Simulation summary

According to the study of a defect (r²SCAN, against HSE06's band edges), Siᵢ in rock-salt CdO has a defect formation energy at mid-gap under the most favorable growth conditions of -0.94 eV and a ΔE_f of the interstitial (E_F at mid-gap, μ of the pure element) of -5.40 eV. According to r²SCAN with the RPA's correction, a neutral Si vacancy in Ti3Si (P63/mmc) has a RPA-corrected E_f(V_X) for the most electronegative element X of 3.94 eV. At the DFT (r2SCAN) level, ZrGa (Pnma) shows an atomic volume of 19 Å^3/atom. Experimentally, ZrGa (I41/amd) has a volume of 19.20 Å³/atom (diffraction). According to DFT (r2SCAN), monoclinic Sm₂Fe₁₅Co₂ (Cm) (remark: 4f moments left out) has a site magnetic moment (max.) of 2.94 μ_B, a saturation magnetisation μ_0M_s of 1.85 T, an absolute value of the spin polarization at E_F of 46 % and a lowest energy among non-FM spin configurations, referenced to FM of 60 meV per magnetic atom. At the DFT (r2SCAN) level, a (210)-oriented surface of cubic SrCo₇Pd₂₄ (Pm3̄m) shows a surface energy σ of 1.6 J m-2. At the r²SCAN+rVV10 level, orthorhombic BiInO₃ (Pna2₁) shows an E_form of -1.6 eV atom⁻¹. At the DFT (r2SCAN) level, triclinic Sc₁₅ZrMo₈O₄₈ (P1) shows an atomic volume of 12 Å^3/atom. At the r²SCAN+D4 level, monoclinic Bi₃SbS₆ (P2₁/m) shows a compression modulus of 31 GPa. At the DFT (r2SCAN) level, Eu2OsH5 (I4mm) shows a particle elongation (Gibbs–Wulff construction) of 1.01, a flatness of the equilibrium crystal habit of 1, a surface energy weighted by Wulff facet area fractions of 0.605 J m-2, an E_form (5 nm NP) of -0.499 eV atom⁻¹ and a sphericity (Wulff construction) of 0.85. At the DFT (r2SCAN) level, cubic LiMg₃Rh₂ (Fd3̄m) shows an E_form of -0.3 eV atom⁻¹. At the DFT (r2SCAN) level, monoclinic Zn₁₅PtO₁₆ (Cm) shows a G of 36 GPa and a tensile modulus of 99 GPa. At the DFT (r2SCAN) level, monoclinic CrHf₁₅O₃₂ (Cm) shows an atomic volume of 10 Å^3/atom.